Simulation summary

Q: What does PBE give for CrSnS4 in Cmmm?
A: The density of states within about 0.2 eV of the Fermi level is 0.497 states/eV per atom, the spin polarisation near the Fermi level is 69.66 % and the largest spin moment on one atom is 2.383 μB.

Q: What does PET-OMat-S (machine-learned potential) give for Au4Al5Zn3 in P-42m?
A: The volume is 18.8 Å³ per atom.

Task: estimate the HSE06 result for Tl₂Ga₂SeTe₃ in No. 42.
Answer: calculated band gap 0.73 eV

Q: What does PBE give for InAgTe₂ in No. 113?
A: The volume is 29.9 Å³ per atom.
Measurements on InAgTe2 (I-42d) find a volume of 33.02 Å³/atom (diffraction).

Q: What does PBEsol give for sulvanite-type Cu₃NbS₄?
A: The calculated band gap is 1.64 eV.

Task: estimate the PBE+D3(BJ) result for CdI2-type PtSe₂ (+2% biaxial strain in the (0001) plane).
Answer: strain normal to the (0001) plane -2.587 %

Q: What does PBE give for ordered CdS₀.₅Se₀.₅ in No. 156 (+1.5% biaxial strain in the (11-20) plane)?
A: The calculated band gap is 0.52 eV.

Q: What does rSCAN give for Sr2Pd5Cd5 in P-6m2 (+2.4% biaxial strain in the (0001) plane)?
A: The density of states within about 0.4 eV of the Fermi level is 0.391 states/eV per atom.

Task: estimate the PBE result for CuCd₂GaS₄ in No. 8 (on the lattice of CuCd2GaSe4).
Answer: density of states within about 0.2 eV of the Fermi level 0.043 states/eV per atom

Task: estimate the PBEsol result for InNaO in P4/mmm (+0.5% biaxial strain in the (001) plane).
Answer: density of states within about 0.2 eV of the Fermi level 0.223 states/eV per atom, energy relative to the unstrained cell 0.116 meV/atom and mean in-plane stress, positive in tension 0.439 GPa

Q: What does PBEsol give for CsCl-type CoFe?
A: The volume is 11.0 Å³ per atom.
When it is measured, the volume is 11.66 Å³/atom (diffraction).

Task: estimate the LDA result for antiperovskite Co₃SnC in No. 221 (+1.2% biaxial strain in the (001) plane).
Answer: net moment 0.19 μB per atom

Q: What does PBEsol give for ZrVN₂ in No. 187?
A: The density of states within about 0.2 eV of the Fermi level is 0.509 states/eV per atom and the mean Fermi velocity is 2.988 10⁵ m/s.

Task: estimate the rev-vdW-DF2 result for CdSiSbCl in P3m1.
Answer: density 4.333 g/cm³, mean distance to the nearest neighbour 2.614 Å, lattice constant a 4.237 Å, lattice constant c 14.68 Å and mean distance from the Sb site to its first shell of neighbours 2.696 Å

Task: estimate the r2SCAN result for rock-salt RbCl.
Answer: lattice constant a 6.614 Å, density 2.776 g/cm³ and mean distance to the nearest neighbour 3.307 Å
Measurements on RbCl (Fm-3m) find a = 6.571 Å (NaCl structure, x-ray diffraction) and a density of 2.76 g/cm³ (cubic, 298 K).

Q: What does PET-OMat-S (machine-learned potential) give for In₅NP₃As in No. 1 (P1 order)?
A: The volume is 24.6 Å³ per atom.

Q: What does r2SCAN give for In3Ni2 in P-3m1 (remark: doubtful: it includes the strain energy of another functional's geometry)?
A: The energy of formation is -0.22 eV per atom.
Experiment gives In3Ni2 (P-3m1) a formation enthalpy of -104 kJ/mol, or -0.215 eV per atom (at 298 K).

Q: What does GW (G₀W₀@PBE) give for ordered AlP₀.₅As₀.₅ in No. 160 (+1% biaxial strain in the (0001) plane)?
A: The calculated band gap is 2.10 eV.

Task: estimate the LDA result for SbPO₅ in No. 15 (+1.2% shear strain between [010] and [100]).
Answer: mean distance to the nearest neighbour 1.644 Å, shortest distance from Sb to its first shell of neighbours 1.916 Å and longest distance from Sb to its first shell of neighbours 2.003 Å

Task: estimate the r2SCAN+rVV10 result for Sr2ZrTiO6 in Fm-3m.
Answer: calculated band gap 2.93 eV

Task: estimate the PBEsol result for ordered Sn₀.₅Si₀.₅O₂ in No. 5 (remark: doubtful).
Answer: hole mass (harmonic mean over directions) 7.898 m_e

Task: estimate the AM05 result for GaAl₅As₆ in No. 8.
Answer: calculated smallest direct gap 1.081 eV

Q: What does SevenNet-l3i5 (machine-learned potential) give for Al₂Cu in No. 139 (at 3 GPa) (remark: without LO-TO splitting)?
A: The top optical phonon is 314 cm⁻¹.

Q: What does PBE give for ScInGa2O6 in R3?
A: The energy of formation is -2.15 eV per atom.